compound, symmetry, case, experiment, theory, result
Li3Bi, P63/mmc, -, Li3Bi (Fm-3m): band gap 0.7 eV (thermal gap), HSE06@PBE, theoretical E_gap 0.8 eV
LaIrGe, I41md, -1.6% uniaxial strain along [001], -, r2SCAN, average volume per atom 23 Å³ per atom
cubic BN, -, under 4.5 GPa, "BN (hexagonal (h-BN), P63/mmc): smallest direct gap 6.4 eV (film, 300 K, photocurrent spectroscopy)", GW (G₀W₀@PBE), theoretical lowest direct bandgap 11.05 eV
HfZrSnS6, P3m1, -, -, SevenNet-0 (machine-learned potential), average volume per atom 21 Å³ per atom